DFT results

Formula & Symmetry & Case & experimental value & Functional & Remark & Average volume per atom [Å^3/atom] \\
\hline
La2NaO6Ta & R3 & - & - & r²SCAN & - & 14.1 \\
CaPd7 & Fm-3m & - & - & HSE12 & - & 15.8 \\
AlCu & Cm & - & AlCu (C2/m): volume = 14.03 Å³/atom (diffraction) & WC & - & 13.2 \\
ordered CaS0.5Te0.5 & P4/mmm & - & - & HSE06 & - & 28.1 \\
As2B4InN3 & R3m & - & - & PBEsol & - & 10.8 \\
CNi3 & R-3c & +1.2% biaxial strain in the (0001) plane & - & r²SCAN & - & 9.7 \\
Ir5V & P4/mmm & - & - & PBEsol & - & 13.8 \\
ordered Sn0.1Si0.9 & R3m & - & - & PET-MAD-S 1.6 (machine-learned potential) & - & 21.5 \\
Ag2BePbTe4 & I-42m & - & - & HSE06 & - & 31.0 \\
Cd4Se2Te3Zn & R3m & - & - & LDA & - & 29.9 \\
Mn4RhTa & F-43m & - & - & r2SCAN+rVV10 & - & 12.1 \\
Zn3PtSn8 & Pm-3m & - & - & PBEsol & - & 23.8 \\
GeO2 & Ima2 & +2% uniaxial strain along [100] & unstrained GeO2 (P42/mnm): volume = 9.26 Å³/atom (diffraction) & PBEsol & - & 19.0 \\
AgCu2SbTe4 & I-42m & at 6 GPa & - & PBEsol & - & 26.2 \\
Se2TeZn3 & Pmm2 & - & - & PET-OMat-S (machine-learned potential) & - & 25.5 \\
BiCa2MgN & P4/mmm & - & - & PET-OMAD-S (machine-learned potential) & - & 20.8 \\
NbPt3 & Pm-3m & +0.5% biaxial strain in the (001) plane & unstrained NbPt3 (P21/m): volume = 15.35 Å³/atom (diffraction) & HSE06 & - & 15.6 \\
CGeSn4 & Cm & - & - & r²SCAN & - & 25.7 \\
Al2Ga4InSb7 & R3m & - & - & PBEsol & - & 29.6 \\
Al2In3N4Sb & Imm2 & - & - & PET-OMat-S (machine-learned potential) & - & 18.1 \\
Al6Pt & C2/m & - & - & MACE-MPA-0 (machine-learned potential) & - & 15.8 \\
Mn2Sb & P4/nmm & - & volume = 18.17 Å³/atom (diffraction) & MS-B86bl & not the ground state; doubtful & 17.7 \\
ordered CdS0.8Se0.2 & R3m & at 4 GPa & - & PBEsol & - & 23.9 \\
ordered Sn0.625Si0.375 & Amm2 & - & - & HSE06 & - & 28.9 \\
Ag2PbTe4Zn & I-42m & - & - & HSE06 & - & 33.2 \\
Al5As3GaN3 & P3m1 & - & - & PET-OMat-S (machine-learned potential) & - & 16.2 \\
La3YO & Pm-3m & at 0.5 GPa & - & PBEsol & - & 26.2 \\
Al2GaP3 & P3m1 & - & - & PET-MAD-S 1.6+D3(BJ) (machine-learned potential) & - & 20.1 \\
Nb2Ru3Y & P4/mmm & - & - & HSE06 & - & 17.1 \\
F6GaInKNa & F-43m & - & - & M06-SX & - & 14.5 \\
AgCuLa2Mg2P4 & Cm & - & - & LDA & - & 20.5 \\
MgPb3Te5Zn & R3m & - & - & PBEsol & - & 29.6 \\